First-principles data

- YScOSe2 in P4/nmm: HISS+SOC calculated band gap 0.8 eV
- Na2PdC2 in P-3m1, trigonal: hybrid DFT (HSE06) calculated band gap 1.5 eV; vs lab value: smallest direct gap 2.09 eV (powder, diffuse reflectance)